Within PBE, the (010) surface of K2PbSiTe4 (C2/m) (4.2 Å film) is found to have an ionisation energy of 4.8 eV.

Within PBEsol, the (11-20) surface of In5N2P3 (R3m) (7.8 Å film) is found to have an electron affinity (EA) of 4.5 eV.

Within HSE06@PBE, a (0001)-oriented surface of InGaO3 (R-3) (9.4 Å thick) is found to have an electron affinity (EA) of 4.2 eV.

zinc-blende CdO was studied in PBE+D3(BJ), where its mean atomic volume equals 17 Å³/atom. When CdO (Fm-3m) is measured, the volume is 12.94 Å³/atom (diffraction).

Within PBEsol, In2PSb (P3m1) is found to have a N(E) within ~0.2 eV of EF of 0.058 states/eV per atom.

Within HSE06, YScGeSiO7 (P1) (remark: doubtful: it includes the strain energy of another functional's geometry) is found to have a ΔH_mix relative to Y2GeSiO7 (Cm) and Sc2GeSiO7 (Cm) of -1.856 meV/atom.

Within PBEsol, a (100)-oriented surface of Ta5MoC6 (C2/m) (9.4 Å thick) is found to have an average nearest-neighbor distance of 2.144 Å, a z_max − z_min of the slab's atomic positions of 8.008 Å and a separation of the closest pair of atoms of 2.083 Å.

SnPbSi3CGe4 (Cm) was studied in PBE, where its unit-cell edge length a equals 20.87 Å, its lattice parameter b equals 3.890 Å, its lattice parameter c equals 5.677 Å, its calculated density equals 5.317 g/cm^3, its average nearest-neighbor distance equals 2.306 Å and its ∠(a, c) of the conventional cell equals 105.0 °.

Within PBEsol, a (11-20)-oriented surface of RhCo (R-3m) (6.5 Å thick) is found to have a magnetization M of 1.2 μ_B/atom.

Within mBJ, a B atom occupying a C lattice site (B_C) in 3C-SiC (substitution level 1/27) is found to have a total spin moment ms of the cell of 1 μ_B and a maximum site-projected spin moment of 0.211 μ_B.

Within AM05, a (11-20)-oriented surface of WMoSb2 (P-6m2) (3.6 Å thick) is found to have a work function Φ of 4.7 eV.

Within PBEsol, HfAl2Ru3 (P-3m1) is found to have a longitudinal sound velocity vl (polycrystalline) of 5.842 km s⁻¹, a transverse wave speed cT in a polycrystalline solid of 3.142 km s⁻¹ and a Debye temperature from elastic wave velocities of 430.2 K.

Within r2SCAN+rVV10, AlBr3 (C2/m) is found to have a mean atomic volume of 27 Å³/atom. When AlBr3 (P21/c) is measured, the volume is 33.86 Å³/atom (diffraction).

Within r2SCAN+D3(BJ), a 2D sheet of brucite-type H2CdO2 (thickness of 3 layers) is found to have an ionisation energy of 4.5 eV.

Sr3Zn6SbAs5 (P31m) was studied in PET-OMAD-S (machine-learned potential), where its mean atomic volume equals 23 Å³/atom.

Within r2SCAN, a (10-10)-oriented surface of CrFe2 (P-3m1) (13.7 Å thick) (remark: doubtful: it includes the strain energy of another functional's geometry) is found to have an E_surf of 3.1 J/m².

A (0001)-oriented surface of SrCd2As2 (P-3m1) (14.7 Å thick) was studied in PBEsol, where its electron affinity (EA) equals 4.0 eV.

Mg2SnGeO6 (R3) was studied in rigid-ion Morse (force field), where its mean atomic volume equals 11 Å³/atom.

Within r2SCAN, a (111)-oriented surface of L12 MnPt3 (20.1 Å thick) is found to have a work function Φ of 5.2 eV.

NaLi3Al4O8 (C2) was studied in PBE, where its formation enthalpy equals -2.7 eV atom⁻¹.

Within LDA, a 2D sheet of rhombohedral SbI3 (thickness of 2 layers) is found to have an ionisation energy of 6.2 eV.

Within PBE, the neutral Li vacancy (V_Li) in LiInSnO4 (Pmc2_1) (28-atom simulation cell) is found to have a calculated largest gap near EF of 1.658 eV and a calculated E_LUMO − E_HOMO of 0.000 eV.

Within HSE06@PBE, a (11-20)-oriented surface of Ga2CS (R3m) (3.5 Å thick) is found to have a calculated direct band gap of 2.671 eV.

Within PBE0@PBE, a 2D sheet of SnGeBi4Te8 (C2/m) (thickness of 2 layers) is found to have an ionisation energy of 5.3 eV.